According to GGA-PBEsol, BaPbTiSnO6 [P4_2/mmc] has a mean atomic volume of 13.2 Å³/atom.

According to PET-OMAD-S (machine-learned potential), epsilon-FeSi-type nickel monosilicide has a mean atomic volume of 11.2 Å³/atom. Experimentally, NiSi (Pnma) has a volume of 12.15 Å³/atom (diffraction).

At the GGA-PBE level, wurtzite InAs [P63mc] shows a mean atomic volume of 29.5 Å³/atom. In the lab, InAs (F-43m) shows a volume of 27.79 Å³/atom (diffraction).

At the DFT-LDA level, K2CaC2O6 [R-3m] (+3% biaxial strain in the (0001) plane) shows a mean atomic volume of 13.0 Å³/atom. When unstrained K2CaC2O6 (R-3m) is measured, the volume is 13.80 Å³/atom (diffraction).

According to PBE+D3(BJ), WMoSSe3 [P3m1] has a mean atomic volume of 19.1 Å³/atom.

According to PET-OMat-S (machine-learned potential), In5P3As2 [R3m] has a mean atomic volume of 27.7 Å³/atom.

At the CHGNet 0.3.0 (machine-learned potential) level, GeSi4 [R3m] shows a mean atomic volume of 21.0 Å³/atom.

At the PET-OMAD-S (machine-learned potential) level, HfNb3N4 [P-6m2] (-0.75% biaxial strain in the (10-10) plane) shows a mean atomic volume of 10.6 Å³/atom.

According to r2SCAN+rVV10+SOC, Ga2AlN3 [Imm2] (uniaxial strain ∥ [010]: -1%) has a mean atomic volume of 10.9 Å³/atom.

According to DFT-LDA, B2 IrAl [Pm-3m] (uniaxial strain ∥ [111]: -2%) has a mean atomic volume of 13.1 Å³/atom.

According to WC, HfGeO4 [I-4m2] has a mean atomic volume of 12.5 Å³/atom. In the lab, HfGeO4 (I41/a) shows a volume of 10.34 Å³/atom (diffraction).

At the r²SCAN level, CsRbH2 [P4/mmm] shows a mean atomic volume of 25.4 Å³/atom.

At the GGA-PBEsol level, B2 NiMn (at a pressure of 15 GPa) shows a mean atomic volume of 11.0 Å³/atom. In experiments on NiMn (Pm-3m) at ambient pressure, the volume is 13.23 Å³/atom (diffraction).

According to GGA-PBE, ilmenite-type MgSnO3 [R-3] has a mean atomic volume of 11.7 Å³/atom.

At the r²SCAN level, HfZrN2 [C2/m] shows a mean atomic volume of 11.8 Å³/atom.

According to r²SCAN, SrPd2As2 [I4/mmm] has a mean atomic volume of 19.9 Å³/atom.

According to PBE+U, Gd12Ni6Pb [Im-3] has a mean atomic volume of 25.4 Å³/atom.

According to GGA-PBEsol, CdBiS2Cl [Pnma] (-3% isotropic strain within the (100) plane) has a mean atomic volume of 22.7 Å³/atom. As measured, unstrained CdBiS2Cl (Pnma) has a volume of 23.76 Å³/atom (293 K, diffraction).

According to GGA-PBEsol, ScInGa2O6 [P-3m1] has a mean atomic volume of 11.4 Å³/atom.

According to GGA-PBEsol, Pt2Pb7Sn [Cm] (+0.5% isotropic strain within the (001) plane) has a mean atomic volume of 26.5 Å³/atom.

According to GGA-PBE, In4SiGe3O14 [R-3m] (uniaxial strain ∥ [1-100]: -2%) has a mean atomic volume of 10.6 Å³/atom.

According to GGA-PBE, Ni6Si2Ge [P-6] (at 10 GPa) has a mean atomic volume of 10.9 Å³/atom.

According to GGA-PBE, WC-type niobium nitride (at a pressure of 12 GPa) has a mean atomic volume of 10.6 Å³/atom. Measurements on NbN (P-6m2) at ambient pressure find a volume of 10.44 Å³/atom (diffraction).

At the PW91 level, zircon-type ZrSiO4 shows a mean atomic volume of 11.2 Å³/atom. In the lab, it shows a volume of 10.95 Å³/atom (diffraction).